DFT results

Task: estimate the optB88-vdW result for ScNiPdIn (space group F-43m).
Answer: ΔH_f -0.63 eV/atom

Q: What does PBEsol give for Co4Al3GaGe4 (space group I4mm)?
A: The ΔH_f is -0.35 eV/atom.

Task: estimate the MS-PBEl result for ZnCoB (space group P4/nmm) (remark: doubtful: it includes the strain energy of another functional's geometry).
Answer: ΔH_f -0.02 eV/atom

Task: estimate the HSE06 result for GeSiO3 (space group R-3).
Answer: calculated band-gap energy 4.49 eV

Task: estimate the r2SCAN result for GaAl4Sb5 (space group I-4m2).
Answer: bulk modulus 56 GPa

Task: estimate the optPBE-vdW result for W2STe3 (space group P-3m1).
Answer: average volume per atom 24.8 Å^3/atom

Task: estimate the HSE06+D3(BJ) result for Ti2PtS4Se2 (space group C2/m) (on the lattice of Sn2PtS4Se2).
Answer: calculated lowest direct band-gap energy E_dir 0.603 eV

Task: estimate the PET-OMAD-S (machine-learned potential) result for GaZnY (space group P6₃mc) (at a pressure of 8 GPa).
Answer: lowest optical phonon frequency at Γ (imaginary shown as negative) 119.3 cm-1

Q: What does AM05 give for AlPt₂CdBa (space group I4̄m2)?
A: The density of electronic states g(E) within roughly 0.2 eV on either side of the Fermi level is 0.458 states/eV per atom.

Q: What does HSE06 give for tetragonal germania (sheared by +5.4% between the [001] and [100] axes)?
A: The calculated band-gap energy is 3.80 eV.
In experiments on unstrained GeO2 (rutile, P42/mnm), the optical gap is 5.35 eV (direct-allowed transition).

Task: estimate the r2SCAN result for marcasite iron(II) disulfide (at a pressure of 4 GPa) (remark: without LO-TO splitting).
Answer: highest Γ-point phonon frequency 474 cm-1
When FeS2 (Pnnm) at ambient pressure is measured, the highest zone-centre phonon is 455 cm⁻¹ (Raman scattering).

Q: What does rVV10 give for WSnS₄ (space group Cm)?
A: The lowest optical phonon frequency at Γ (imaginary shown as negative) is 44.83 cm-1.

Task: estimate the PET-OMat-S (machine-learned potential) result for ordered Sr₀.₅Ca₁.₅Pb₃Ga (space group R3m) (at the lattice parameters of SrCa₃Mg₆Ga₂) (remark: without LO-TO splitting).
Answer: highest Γ-point phonon frequency 168 cm-1

Q: What does HSE06 give for corundum vanadium(III) oxide (space group R3̄c) (ε_biax = -2% in the (112̄0) plane) (remark: doubtful: it relaxed to a cell whose proportions differ from the given one's by over 8%)?
A: The average volume per atom is 9.9 Å^3/atom.
In experiments on unstrained V2O3 (R-3c), the volume is 9.88 Å³/atom (diffraction).

Q: What does r2SCAN give for CaSr3Zn2 (space group P4mm)?
A: The ΔH_f is -0.14 eV/atom.

Task: estimate the PET-OMAD-S+D3(BJ) (machine-learned potential) result for LaCuSrSe₃ (space group P2₁/m).
Answer: lowest optical phonon frequency at Γ (imaginary shown as negative) 40.18 cm-1, directionally averaged lattice thermal conductivity κ_L at 300 K 1.435 W/m-K and average lattice thermal conductivity of the isotopically pure crystal at 300 K 1.443 W/m-K

Q: What does HSE06 give for PtOsCaSi₂ (space group I4̄m2)?
A: The C33 is 231.7 GPa, the C44 is 85.76 GPa, the Poisson's ratio (Hill) is 0.231, the longitudinal acoustic velocity (polycrystalline average) is 5.431 km/s, the isotropic aggregate V_S is 3.213 km/s and the Debye temperature from elastic constants is 413.6 K.

Task: estimate the HSEsol result for zirconium disulfide (space group P2₁/m).
Answer: average volume per atom 19.7 Å^3/atom

Q: What does r2SCAN give for NbTa₂LiO₈ (space group Cm)?
A: The ρ_calc is 6.130 g/cm^3, the average nearest-neighbor distance is 1.886 Å, the cell length a is 12.98 Å, the unit-cell edge length b is 3.843 Å, the length of lattice vector c is 6.723 Å and the ∠(a, c) of the conventional cell is 107.7 °.

Q: What does LDA give for ordered Al₀.₅Sc₀.₅N (space group C2/m) (ε_biax = -3% in the (100) plane)?
A: The calculated band-gap energy is 0.37 eV.

Q: What does PBEsol give for ZnFe₂MnN (space group P4/mmm) (ε_biax = +1% in the (110) plane)?
A: The net spin moment is 0.77 μB/atom.

Q: What does HSE06+BSE give for orthorhombic magnesium silicon nitride (ε_biax = -0.8% in the (001) plane)?
A: The refractive index at 589 nm including excitonic effects is 2.140.

Task: estimate the r2SCAN result for BiTeO (space group I4/mmm).
Answer: ΔH_f -0.73 eV/atom

Task: estimate the PBEsol result for Au₂ThNa₂Te₄ (space group C2/m).
Answer: average nearest-neighbor distance 2.848 Å, unit-cell edge length b 4.468 Å and length of lattice vector c 6.981 Å